Calculated properties

Within r2SCAN+SOC, TiZr<sub>4</sub>C<sub>5</sub>(0 0 1) in I4/mmm (film 11.5 angstroms in thickness) is found to have a work function φ of 4.1 eV. NbTaGe<sub>4</sub>(1 1 0) in C2/m (film 9.4 angstroms in thickness) was studied in DFT (r2SCAN), where its work function φ equals 4.8 eV. Within DFT (LDA), a neutral Mo-on-Se antisite in a sheet of Mo2SeTe3 (36-atom cell) (remark: doubtful) is found to have a work function φ of 4.6 eV. Within BEEF-vdW, the (001) surface of Au8Sn in I4/mmm (8.2 Å film) is found to have a work function φ of 5.1 eV. The (010) surface of TiTa2Mo in Immm (9.2 Å film) was studied in HISS+SOC, where its work function φ equals 5.0 eV. AlAg<sub>4</sub>Sc<sub>5</sub>(1 1 0) in P4/mmm (film 7.2 angstroms in thickness) was studied in HSE12, where its work function φ equals 3.6 eV. anti-CdCl2-type diyttrium carbide(11-20) (film 8.9 angstroms in thickness) was studied in DFT (r2SCAN), where its work function φ equals 2.8 eV. In the lab, Y2C (R-3m) shows a work function of 2.9 eV (polycrystal, photoelectron spectroscopy). The (100) surface of Pu2Pt2In in P4/mbm (11.3 Å film) was studied in optB86b-vdW (remark: not the ground state), where its work function φ equals 3.4 eV. Within BEEF-vdW, Al<sub>2</sub>CuRu<sub>3</sub>(10-10) in P-3m1 (film 3.6 angstroms in thickness) is found to have a work function φ of 4.7 eV. Within DFT-PBEsol, the (11-20) surface of Nb4C2SiGe in P-6m2 (6.4 Å film) is found to have a work function φ of 4.0 eV. Within DFT-PBEsol, a (10-10)-oriented hexagonal Y3MnAl3Si2 surface in P-62m, no. 189 (17.7 Å film) (remark: not the ground state) is found to have a work function φ of 3.1 eV. Within DFT-PBEsol, InRuLa(10-10) in P-62m (film 6.4 angstroms in thickness) is found to have a work function φ of 2.9 eV.